DFT results

IrGaS [Pmn2_1, #31], substitutional Br impurity at the S site, site fraction 1/8
functional: MGGAC
calculated largest eigenvalue gap in the neighborhood of the Fermi level: 0.315 eV
calculated energy gap between occupied and unoccupied states: 0.000 eV

vacancy-ordered double perovskite Rb2TiBr6
functional: DD-RSH-CAM
calculated largest eigenvalue gap in the neighborhood of the Fermi level: 4.178 eV
calculated energy gap between occupied and unoccupied states: 4.178 eV

palmierite-type Ba3Nb2O8 [R-3m, #166], substitutional S impurity at the O site (5-fold site), doped with 3.12% sulfur
functional: DD-r²SCANH
calculated largest eigenvalue gap in the neighborhood of the Fermi level: 6.589 eV
calculated energy gap between occupied and unoccupied states: 6.589 eV

WMo2Se4Te2, two-dimensional structure
functional: HSE12
calculated largest eigenvalue gap in the neighborhood of the Fermi level: 2.121 eV
calculated energy gap between occupied and unoccupied states: 2.121 eV

Ca4Al6O13 [I-43m], Ga substituting for Al, 1 in 12
functional: HSE06 hybrid DFT
calculated largest eigenvalue gap in the neighborhood of the Fermi level: 5.470 eV
calculated energy gap between occupied and unoccupied states: 5.470 eV

Cd5HgSe6 [Cm, #8], substitutional Zn impurity at the Cd site (site 4 of 5), site fraction 1/15
functional: WC
calculated largest eigenvalue gap in the neighborhood of the Fermi level: 0.350 eV
calculated energy gap between occupied and unoccupied states: 0.350 eV

alpha-cristobalite GeO2 [P4_12_12, #92]
functional: DD-PBE0
calculated largest eigenvalue gap in the neighborhood of the Fermi level: 7.112 eV
calculated energy gap between occupied and unoccupied states: 7.112 eV
experimental value: GeO2 (rutile, P42/mnm): band gap = 4.68 eV (10 K, optical absorption)

cristobalite-like GeSe2 [I-42d, #122], substitutional Zn impurity at the Ge site, doped with 6.25% zinc
functional: HSE06 hybrid DFT
remark: doubtful: a hybrid seldom loses a moment, so this one has probably kept a false state from its start
calculated largest eigenvalue gap in the neighborhood of the Fermi level: 1.817 eV
cell spin magnetic moment: 0.000 Bohr magnetons
highest spin moment of any atom: 0.000 Bohr magnetons
experimental value: undoped GeSe2 (amorphous): optical gap = 2.2 eV (optical absorption)

β-BiNbO4
functional: r²SCAN+rVV10
calculated largest eigenvalue gap in the neighborhood of the Fermi level: 2.967 eV
calculated energy gap between occupied and unoccupied states: 2.967 eV
experimental value: band gap = 3.36 eV (powder, diffuse reflectance)

alpha-MoO3, substitutional Se impurity at the O site (site 3 of 3), doped with 4.17% selenium
functional: rev-vdW-DF2
remark: doubtful: the cells may differ in a second way, such as a distortion that only some of them made, so their differences needn't come from the stated change
calculated largest eigenvalue gap in the neighborhood of the Fermi level: 0.820 eV
calculated energy gap between occupied and unoccupied states: 0.820 eV
experimental value: undoped MoO3 (Pnma): optical gap = 3.1 eV (commercial sample, approximate, optical absorption edge)

SnGaF5 [C2/c, #15], substitutional Bi impurity at the Sn site, site fraction 1/4
functional: mBEEF
calculated largest eigenvalue gap in the neighborhood of the Fermi level: 1.836 eV
calculated energy gap between occupied and unoccupied states: 0.999 eV

LiHAlPO5 [P-1], neutral Al vacancy (site 1 of 2), 36-atom cell
functional: HSE12s
calculated largest eigenvalue gap in the neighborhood of the Fermi level: 5.693 eV
calculated energy gap between occupied and unoccupied states: 0.515 eV
cell spin magnetic moment: 3 Bohr magnetons